DFT results

[MACE-MPA-0 (machine-learned potential)] Ti2Si3C5 (space group P3m1, No. 156): c44 = 65.50 GPa, Voigt-Reuss-Hill Poisson ratio ν_VRH = 0.300, polycrystalline longitudinal sound velocity = 8.886 km s⁻¹, shear sound speed (polycrystalline) = 4.750 km s⁻¹, Debye temperature Θ_D from the average sound velocity = 697.8 K
[MACE-MPA-0 (machine-learned potential)] M-YTaO4 (space group C2/c): mean atomic volume = 13 Å³ per atom; vs observed: YTaO4 (P2/c): volume 12.22 Å³/atom (diffraction)
[MACE-MPA-0 (machine-learned potential)] ordered Ge0.375Si0.625 (space group P3m1, No. 156), -3% equibiaxial strain in (0001): mean atomic volume = 21 Å³ per atom
[DFT-PBE] Cu2O (space group Pn-3m) (remark: without LO-TO splitting): highest optical phonon frequency at Γ = 603 1/cm; vs observed: highest zone-centre phonon 79 meV, or 637 cm⁻¹ (Γ4- (Γ15-) mode)
[MACE-MPA-0 (machine-learned potential)] WVC2 (space group Pmm2) (remark: without LO-TO splitting): highest optical phonon frequency at Γ = 606 1/cm
[DFT-PBE] Ca3Pd6NiP4 (space group C2/m, No. 12): formation enthalpy = -0.8 eV atom⁻¹
[rSCAN] Sc3BPb (space group Pm-3m): mean atomic volume = 20 Å³ per atom; vs observed: volume 19.75 Å³/atom (diffraction)
[DFT-PBE] AuHO2, sheet, +1.5% uniaxial strain along a shortest lattice vector: strain energy = 2.039 meV/atom, uniaxial membrane stress (negative in compression) = 1.256 N/m
[DFT-PBE] TlCl (space group Fm-3m) (remark: doubtful): B_0 = 19 GPa; vs observed: TlCl (cubic, Pm-3m): bulk modulus 23.56 GPa
[PBE+D3(BJ)] SnPtS4 (space group P-3m1, No. 164): hole effective mass m_h* harmonically averaged over directions = 1.409 m_0, shear modulus (VRH average) = 29.16 GPa, aggregate Young's modulus Y (VRH) = 72.12 GPa, c11 = 165.8 GPa, c12 = 47.81 GPa
[DFT-PBEsol] MgIr2O4 (space group Fd-3m, No. 227), +1% equibiaxial strain in (001) (remark: doubtful): hole effective mass m_h* harmonically averaged over directions = 4.870 m_0
[DFT-PBEsol] scandium(III) telluride, 2D form: E_vac − E_VBM = 5.2 eV
[PBE+D3(BJ)] Ta3NbS7Se (space group P3m1, No. 156): unit-cell parameter a = 3.319 Å, lattice parameter c = 23.53 Å, ρ_calc = 6.947 g/cm³, nearest-neighbor distance averaged over all atoms = 2.477 Å
[MEAM (force field)] Ni3Pd (space group Fm-3m, No. 225), P = 8 GPa: mean atomic volume = 12 Å³ per atom
[BLYP] Fe2CoCu (space group P4/mmm, No. 123): magnetic moment per atom = 1.6 μB per atom
[PET-OMat-S (machine-learned potential)] FeCo2Pd (space group P4mm, No. 99): shear modulus (VRH average) = 69.29 GPa, aggregate Young's modulus Y (VRH) = 182.5 GPa, c11 = 275.6 GPa, c12 = 69.53 GPa, c13 = 145.3 GPa, c33 = 227.0 GPa
[DFT-PBE] ordered Sn0.2Si0.8C (space group Imm2, No. 44), -3% equibiaxial strain in (001): average in-plane stress (σ_xx + σ_yy)/2 (tensile > 0) = -12.52 GPa
[vdW-DF-cx] Mn2Ni4TlGa (space group R-3m, No. 166) (remark: doubtful: it includes the strain energy of another functional's geometry): formation enthalpy = 0.0 eV atom⁻¹
[DFT-PBEsol] stannite CZGSe (space group I-42m, No. 121), +3% equibiaxial strain in (001): (001) out-of-plane strain = -3.845 %
[B3LYP] Y2Sc3GaN6 (space group P3m1, No. 156): calculated VBM–CBM gap = 1.7 eV
[PET-OMat-S (machine-learned potential)] CaCo4O8 (space group R-3m), +2% uniaxial strain along [0001]: strain energy = 1.408 meV/atom, σ_uniaxial (tensile > 0) = 1.939 GPa
[HSE06@PBE] In3GaAl2N6 (space group P3m1, No. 156): calculated minimum direct band gap = 1.644 eV
[SCAN] zinc-blende SiGe (space group F-43m): mean atomic volume = 21 Å³ per atom
[MACE-MPA-0 (machine-learned potential)] GaIn2N2As (space group P3m1): B_0 = 87 GPa
[PBE+D3(BJ)] W3MoS4Se4 (space group P3m1, No. 156), +2.4% [1-100] uniaxial strain, lateral dimensions fixed (remark: doubtful): effective mass of electrons = 0.65 m_0
[DFT-PBE] Li2Ca4AgCd (space group R-3m, No. 166) (remark: without LO-TO splitting): highest optical phonon frequency at Γ = 263 1/cm
[DFT-r2SCAN] Ta2Mo4CN5 (space group P3m1), -1% biaxial strain in the (0001) plane: density of states within about 0.4 eV of the Fermi energy = 0.368 states/eV per atom
[DFT (LDA)] MgSn3O4 (space group P4mm, No. 99): formation enthalpy = -1.8 eV atom⁻¹
[DFT (LDA)] RuPt2NiSi2 (space group R-3m, No. 166), P = 5 GPa: density of states within about 0.2 eV of the Fermi energy = 0.914 states/eV per atom
[DFT-r2SCAN] tetragonal strontium dicarbide (space group I4/mmm, No. 139), ε_[110] = +3%, uniaxial: calculated minimum direct band gap = 2.795 eV
[DFT-PBE] Tb6Ni2Sn (space group Immm): formation enthalpy = -0.4 eV atom⁻¹
[DFT-r2SCAN] Y2Pb2O7 (space group Fd-3m, No. 227): ρ_calc = 7.646 g/cm³, nearest-neighbor distance averaged over all atoms = 2.276 Å, unit-cell parameter a = 10.70 Å, mean bond length between the Y site and its 6 nearest neighbours = 2.261 Å